At the r2SCAN level, TaRu3B (Pm-3m) shows a theoretical energy band gap of 0.00 eV.
Experiment gives Ga2CdS4 (I-4) a band gap of 3.44 eV (single crystal, photoelectric measurements). At the DD-r2SCANH with spin-orbit coupling level, cadmium thiogallate (Ga2CdS4) shows a theoretical energy band gap of 3.90 eV.
At the r2SCAN+rVV10 level, potassium silver selenide (KAgSe) (P4/nmm) shows a theoretical energy band gap of 0.91 eV.
At the HSE06 level, Na2CaOsH6 (R-3) shows a theoretical energy band gap of 3.87 eV.
Measurements on Ag2SO4 (orthorhombic, Fddd) find a band gap of 3.86 eV (powder, 300 K, UV-vis-NIR diffuse reflectance). At the r2SCAN+D4 level, Ag2SO4 (Ccce) shows a theoretical energy band gap of 2.00 eV.
According to HSE06, actinium zinc nitride (AcZn3N3) (P63/m) has a theoretical energy band gap of 1.49 eV.
According to HSE06, Ba2Ge5Si3O18 (P-6) has a theoretical energy band gap of 5.39 eV.
According to HSE06, Na2SbAsSe4 (C2) has a theoretical energy band gap of 0.95 eV.
At the PBEsol level, BaCN2 (R-3m) shows a theoretical energy band gap of 2.92 eV.
According to G0W0 with spin-orbit coupling, GeSiHI (P3m1) has a theoretical energy band gap of 1.89 eV.
At the r2SCAN level, In2Li6AsP3 (C2) (nonmagnetic calculation) shows a theoretical energy band gap of 1.72 eV.
When Si3N4 (γ, spinel, Fd-3m) is measured, the band gap is 5.05 eV. At the DD-r2SCANH level, β-Si3N4 (P63/m) shows a theoretical energy band gap of 6.97 eV.
According to G0W0 with spin-orbit coupling, InNbF6 (R-3) has a theoretical energy band gap of 5.56 eV.
According to r2SCAN, Cs2ZnN12 (Pca21) has a theoretical energy band gap of 4.35 eV.
According to HSE06, lanthanum manganese platinum oxide (La2MnPtO6) (R-3) has a theoretical energy band gap of 2.47 eV.
According to GW (G₀W₀@r2SCAN), MgRbSF (P63mc) (start: r²SCAN) has a theoretical energy band gap of 5.99 eV.
At the an optimally tuned hybrid with spin-orbit coupling level, TlCs2SbI6 (I4/m) shows a theoretical energy band gap of 1.29 eV.
According to r2SCAN, protactinium cobalt germanide (Pa3Co2Ge3) (Cmcm) has a theoretical energy band gap of 0.00 eV.
According to r2SCAN, WRePt (Ama2) has a theoretical energy band gap of 0.00 eV.
According to r2SCAN, silver aluminum chloride (AgAlCl4) (Pmn21) has a theoretical energy band gap of 3.52 eV.
At the HSE06 level, sodium lutetium oxide (NaLuO2) (R-3m) shows a theoretical energy band gap of 5.49 eV.
At the G0W0 with spin-orbit coupling level, ZnCd2TeO6 (P21/c) shows a theoretical energy band gap of 3.09 eV.
According to HSE06, Sc2Ba3O5S (P4/mmm) has a theoretical energy band gap of 3.83 eV.
According to HSE06, AcBO3 (R3m) has a theoretical energy band gap of 5.71 eV.